Ca3Mn2O7 (Cmcm): calculated and measured properties

### Volume
| source | value | notes |
|---|---|---|
| r2SCAN+U | 11.06 Å³/atom | calculated |
| MACE-MPA-0+D3(BJ) (machine-learned potential) | 11.4 Å³/atom | calculated |
| GGA-PBEsol | 10.96 Å³/atom | calculated |
| MACE-MPA-0 (machine-learned potential) | 11.68 Å³/atom | calculated |
| GGA-PBE | 11.38 Å³/atom | calculated |
| lab | 11.21 Å³/atom | diffraction |